Calculations on La8Se in P-62m, no. 189 with PET-OMAD-S (machine-learned potential) yield a V/N of 32 Å3/atom.
Calculations on TiS in P63/mmc (-1.6% uniaxial strain along [0001]) with PET-OMat-S (machine-learned potential) yield a V/N of 15 Å3/atom. Experimentally, unstrained TiS (P63/mmc) has a volume of 15.18 Å³/atom (diffraction).
With rev-vdW-DF2, we obtain for Ge2BiSbTe5 in R3m, no. 160 (-1% biaxial strain in the (0001) plane) a V/N of 31 Å3/atom.
With SevenNet-0 (machine-learned potential), we obtain for CuMn2O3 in I4/mmm, no. 139 a V/N of 11 Å3/atom.
Calculations on Pb3C2Ge in P3m1, no. 156 with rev-vdW-DF2 yield a V/N of 23 Å3/atom.
With PET-OMAD-S (machine-learned potential), we obtain for ordered FeS0.5Se0.5 in P-6m2, no. 187 (at 2 GPa) a V/N of 13 Å3/atom.
Calculations on fluorite TiO2 with LDA yield a V/N of 9 Å3/atom. Experimentally, TiO2 (P42/mnm) has a volume of 10.40 Å³/atom (diffraction).
With SevenNet-l3i5 (machine-learned potential), we obtain for Sn2GeSi3N8 in Pm (+2.4% biaxial strain in the (001) plane) a V/N of 13 Å3/atom.
With revTPSS, we obtain for RuRh in R-3m, no. 166 a V/N of 14 Å3/atom.
Calculations on CoNiGeSi in Pm, no. 6 with PBE yield a V/N of 13 Å3/atom.
With PET-OMAD-S (machine-learned potential), we obtain for ZnSnN2 in F-43m, no. 216 a V/N of 14 Å3/atom.
With PBE+U, we obtain for Mg2MnVF10 in P21/c, no. 14 a V/N of 13 Å3/atom.
With PBE+D3(BJ), we obtain for ordered WSe1.75S0.25 in Cm, no. 8 a V/N of 20 Å3/atom.
With PBE, we obtain for In2GaAlO6 in P-6m2 a V/N of 12 Å3/atom.
Calculations on beta-MgPd3 with PBEsol yield a V/N of 15 Å3/atom.
With r²SCAN, we obtain for ordered InP0.75Sb0.25 in Amm2, no. 38 a V/N of 28 Å3/atom.